When brownmillerite-type dicalcium aluminate is calculated with HSE06, the theoretical band gap Eg is 5.34 eV.
When Pb2CrO5 (C2/m) is calculated with DD-RSH-CAM with spin-orbit coupling, the theoretical band gap Eg is 3.46 eV. Experimentally, Pb2CrO5 (C2/m) has a band gap of 2.4 eV (film, spectral photoconductivity).
We ran HSE06 on Zn2Sn2As3N (#5) and found that its theoretical band gap Eg is 0.27 eV.
We ran HSE06 on CsTaB2O6 (#31) and found that its theoretical band gap Eg is 4.97 eV.
We ran r2SCAN+rVV10 on KPr3Te4 (#194) (remark: 4f levels left out) and found that its theoretical band gap Eg is 0.00 eV.
We ran r²SCAN on YO(OH) (P21/m) and found that its theoretical band gap Eg is 4.77 eV.
When HfTa3C4 (Cmmm) is calculated with r²SCAN, the theoretical band gap Eg is 0.00 eV.
When La4Au2O9 (Pbcn) is calculated with r²SCAN, the theoretical band gap Eg is 2.43 eV.
When ZnAlAsSe (R3m) is calculated with r2SCANh, the theoretical band gap Eg is 2.55 eV.
We ran HSE06 on KTmO2 (#166) (remark: 4f levels left out) and found that its theoretical band gap Eg is 5.70 eV.
When Al2Si2O7 (C2/c) is calculated with GW (G₀W₀@r2SCAN), the theoretical band gap Eg is 8.85 eV.
We ran r2SCAN+rVV10 on SrZnO2 (strontium zinc oxide) (#62) and found that its theoretical band gap Eg is 2.77 eV. As measured, SrZnO2 (Pnma) has a band gap of 3.95 eV (nanostructure, optical absorption edge).
We ran HSE06 on K2DyCl5 (#62) (remark: 4f levels left out) and found that its theoretical band gap Eg is 6.42 eV.
We ran HSE06 on CdSb2O6 (#162) and found that its theoretical band gap Eg is 3.56 eV. Experiment gives it an optical gap of 3.48 eV (at an unstated temperature, from a diffuse-reflectance Tauc plot, on a powder).
We ran TASK on CdSiAsP (#24) and found that its theoretical band gap Eg is 2.03 eV.
We ran HSE06 on SrTeO4 (P21/c) and found that its theoretical band gap Eg is 4.37 eV.
We ran TASK on LiAlSe2 (lithium aluminum selenide) (#122) and found that its theoretical band gap Eg is 4.69 eV. In experiments on LiAlSe2 (Pna21), the band gap is 3.6 eV (powder, optical band gap).
We ran DD-r2SCANH with spin-orbit coupling on orthorhombic ZnGeN2 (Pna21) and found that its theoretical band gap Eg is 3.74 eV. Experiment gives ZnGeN2 (Pna21) a band gap of 3.4 eV (vapor-liquid-solid grown, photoluminescence).
When Cs2CdSnTe4 (I-42m) is calculated with HSE06, the theoretical band gap Eg is 1.70 eV.
When Si2(CN2)N2 (#5) (spin polarisation off) is calculated with r²SCAN, the theoretical band gap Eg is 5.13 eV.
When stannite-type CuZn2GaSe4 is calculated with DD-r2SCANH with spin-orbit coupling, the theoretical band gap Eg is 1.91 eV.
When Gd2Ni2O5 (#15) is calculated with HSE06, the theoretical band gap Eg is 3.61 eV.
We ran G0W0 with spin-orbit coupling on Ca4Bi2O (#139) and found that its theoretical band gap Eg is 1.49 eV.
We ran DD-r2SCANH with spin-orbit coupling on Sc3GaO6 (#36) and found that its theoretical band gap Eg is 6.75 eV.